First-principles data

When a neutral Br vacancy in Mo3S3Br [R-3] (28-atom cell) is calculated with MS0, the density of states N(E) averaged over approximately EF ± 0.4 eV is 0.538 states/eV per atom.
When Hf2PdNi3Al2 [P3m1] is calculated with MS-B86bl, the theoretical bandgap energy is 0.0 eV.
We ran HISS on a (110) slab of ScInZnSe3 [Cmcm] (3.7 Å film) and found that its EA is 3.2 eV.
When Te(S) (q = 0) in a sheet of Hf3S3Se2Te (36-atom cell) is calculated with HSEsol (remark: doubtful), the ionization potential is 5.9 eV.
We ran DFT-r2SCAN on Va(Zn) (q = 0) in ZrZn3 [Pm-3m] (32-atom cell) and found that its density of states N(E) averaged over approximately EF ± 0.4 eV is 0.566 states/eV per atom.
When a (10-10) film of Y3RhGa3Sn2 (about 12 Å thick (on the ordered crystal's own axes), with Si for the outermost Sn) is calculated with HSE12s, the theoretical bandgap energy is 0.0 eV.
When Cl(S) (site 3 of 3) in Ti2Pt2S3Se5 [Pm] (16.7% Cl) is calculated with mBEEF, the density of states N(E) averaged over approximately EF ± 0.4 eV is 0.362 states/eV per atom.
When LaPd2Al2 [P4/nmm] is calculated with mBEEF, the density of states N(E) averaged over approximately EF ± 0.4 eV is 0.691 states/eV per atom.
When Va(Ag) (q = 0) in AgGaGeSe4 [I-4] (56-atom cell) is calculated with DFT-HSE06, the theoretical width of the largest electronic gap close to EF is 2.216 eV and the theoretical E_gap (HOMO-LUMO) is 0.000 eV. As measured, undoped Ag0.5Ga0.5Ge0.5Se2 (alloy, I-42d) has a band gap of 1.86 eV.
When Va(Hg) (q = 0) in NaHgSe [C2/m] (24-atom cell, from the pure elements) is calculated with DFT-r2SCAN (remark: doubtful: the cell, or its vacuum, may be too small for this result), the E_form is 1.1 eV.
When a slab model of the (100) surface of Sc4FeCo3 (about 9 Å thick ({110} on the underlying cubic axes)) is calculated with DFT-HSE06 (remark: doubtful), the magnetization M is 0.3 μB per atom.
When CsCl-type BeTi is calculated with DFT-r2SCAN, the a is 2.927 Å. Experimentally, it has a = 2.94 Å (B2, CsCl type, metastable phase, approximate stoichiometry).
We ran PET-OMat-S (machine-learned potential) on Cd3Zn2S3Te2 [Cm] (remark: without LO-TO splitting) and found that its highest Γ-point phonon frequency is 284 cm^-1.
We ran rVV10 on H(i) (q = 0) in Zr2Sn3Se10 [C2/m] (30-atom cell, from the pure elements) (remark: doubtful: it relaxed to a cell whose proportions differ from the given one's by over 8%) and found that its E_form is 0.4 eV.
When a (10-11) slab of SrO [P63/mmc] (9.0 Å film) is calculated with DFT-HSE06, the EA is 2.3 eV. Experimentally, SrO (Fm-3m) has an electron affinity of 1 eV.
When In3GaTe3Se [Pm] is calculated with r²SCAN+D3(BJ), the V/N is 33 Å³/atom.
We ran PBEsol+DMFT on Va(Al) (q = 0) in YMnAlS4 [Imma] (28-atom cell) (remark: not the ground state) and found that its maximum long-time d-shell magnetic moment in the paramagnetic phase is 4.042 μB and its largest equal-time local magnetic moment of any d shell is 4.141 μB.
When Hf(Zr) in ZrTiIr [C2/m] (1 in 12) is calculated with HSE12, the density of states N(E) averaged over approximately EF ± 0.4 eV is 0.493 states/eV per atom.
We ran DFT-PBEsol on Cd(Ag) (next to 8 Ag and 4 Ga) in Ag6GaAl [P4/mmm] (1 in 24) and found that its substitutional energy is 0.1 eV.
We ran DFT-r2SCAN on a neutral Rh vacancy in TiRhAl5 [P4/mmm] (28-atom cell) and found that its density of states N(E) averaged over approximately EF ± 0.4 eV is 0.400 states/eV per atom.
When Va(Se) (q = 0) in MgCdSeTe [Cc] (32-atom cell, from the pure elements) is calculated with MS-B86bl (remark: doubtful: it includes the strain energy of another functional's geometry), the E_form is 3.1 eV.
When Fe(Ni) in full-Heusler Rh2NiSn (1 in 8) is calculated with PET-OMat-S (machine-learned potential), the substitutional energy is -0.1 eV.
When MgHgI2 [R-3m] is calculated with DFT-r2SCAN, the E_form is -1.0 eV atom⁻¹.
We ran DFT-r2SCAN on a neutral Co-on-S antisite in CoSO4 [Pnma] (48-atom cell, from the pure elements) (remark: not the ground state) and found that its E_form is 4.3 eV.